Simulation summary

Sr2CoO2Cl2 (I4/mmm) by PBEsol => calculated band gap E$_g$ 0.00 eV
TaLaSr$_2$O$_6$ (R-3) by PBEsol => ΔH$_f$ -3.15 eV/atom
In$_2$AgS$_3$I (Cm) by PBEsol (remark: without LO-TO splitting) => top zone-centre optical mode 316 cm⁻¹
B$_2$NP (P-4m2), -1.2% equibiaxial strain in (110) by GLLB-SC => calculated band gap E$_g$ 1.80 eV
Al$_2$In$_3$NSb$_4$ (R3m) by PET-OMAD-S (machine-learned potential) => elastic stiffness constant C$_{44}$ 16.54 GPa, Poisson's ratio (Voigt–Reuss–Hill average) 0.361, longitudinal sound speed in the polycrystalline material 3.631 km s⁻¹, transverse wave speed c$_T$ in a polycrystalline solid 1.694 km s⁻¹, θ$_D$ from the mean sound velocity 186.9 K
Cd3Zn2Se4Te (Cm), at 6 GPa by PET-MAD-S 1.6 (machine-learned potential) => wavenumber of the lowest-lying optical phonon at the Brillouin zone centre (negative if imaginary) 27.03 cm⁻¹
GeTiO$_4$ (Pmma), at the lattice parameters of HfTiO$_4$ by LDA => calculated minimum direct band gap 1.724 eV
VZr$_2$N$_3$ (C2/m) by HSE06 => calculated band gap E$_g$ 0.00 eV
RhMo$_3$ (P6$_3$/mmc), at the lattice parameters of Ru$_3$Rh by r2SCAN => mean nearest-neighbour distance 2.639 angstrom, ⟨d⟩ from the Mo site to its 12 NNs 2.673 angstrom
VYO$_4$ (I4$_1$/amd) by HSE06+BSE => binding energy E$_b$ of the lowest-energy direct exciton 1.333 eV, photon energy of the first optically allowed exciton resonance 3.655 eV, real part of the complex refractive index at 589 nm with excitonic effects 2.074 [expt.: refractive index = 2.1 (tetragonal, single crystal, average index)]
W$_5$V$_3$ (Im-3m) by PET-OMat-S (machine-learned potential) (remark: without LO-TO splitting) => top zone-centre optical mode 292 cm⁻¹
IrCdRbBr$_5$Cl (P1) by PBEsol => volume 33.1 Å³/atom
black P (Cmce), applied [100]–[001] shear of +3% by HSE06+D3(BJ) => density of states within about 0.2 eV of the Fermi energy 0.017 states/eV per atom, ΔE vs. the undeformed cell 4.453 meV per atom, shear stress τ 2.700 GPa
AgCuBeSiS$_4$ (I-4) by LDA => volume 17.0 Å³/atom
In3GaS4 (Cmcm) by HISS => volume 26.2 Å³/atom
3R-MoS$_2$, applied [1-100]–[0001] shear of +2.4% by GFN1-xTB (tight binding) (remark: doubtful: it relaxed to a cell whose proportions differ from the given one's by over 8%; without LO-TO splitting) => top zone-centre optical mode 403 cm⁻¹ [expt.: unstrained MoS2 (P63/mmc): highest zone-centre phonon = 470 cm⁻¹ (300 K, infrared reflectivity)]
V$_2$MoS$_4$Se$_2$ (P-3m1) by r2SCAN+rVV10 (remark: doubtful) => elastic stiffness constant C$_{44}$ 16.17 GPa, Poisson's ratio (Voigt–Reuss–Hill average) 0.237
ordered HfTa$_{0.5}$Nb$_{1.5}$N$_3$ (R32) by WC (remark: doubtful: it includes the strain energy of another functional's geometry) => ΔH$_f$ -1.72 eV/atom
Al$_5$PtIr$_4$ (P4/mmm) by PET-MAD-S 1.6 (machine-learned potential) (remark: doubtful: it relaxed to a cell whose proportions differ from the given one's by over 8%) => elastic stiffness constant C$_{44}$ 123.7 GPa, Poisson's ratio (Voigt–Reuss–Hill average) 0.308, longitudinal sound speed in the polycrystalline material 4.808 km s⁻¹, transverse wave speed c$_T$ in a polycrystalline solid 2.530 km s⁻¹, θ$_D$ from the mean sound velocity 352.3 K
ordered Si$_{0.5}$Ge$_{0.5}$S$_{1.5}$Se$_{0.5}$ (P1) by r2SCAN+D3(BJ) (remark: doubtful) => c-axis lattice parameter 6.423 angstrom
Ga$_3$La$_2$Ca (P4/mmm), +2.4% strain applied along the [001] axis by PBEsol => density of states within about 0.2 eV of the Fermi energy 0.799 states/eV per atom, uniaxial tensile stress (negative in compression) 0.710 GPa
AgPdO$_2$ (P2/m) by HSE06 => volume 13.2 Å³/atom
CdHf$_2$C (R-3m) by HSE06 (remark: without LO-TO splitting) => top zone-centre optical mode 607 cm⁻¹
ordered Mg$_{0.25}$Zn$_{0.75}$S (C2/m) by LC-ωPBE (remark: without LO-TO splitting) => top zone-centre optical mode 332 cm⁻¹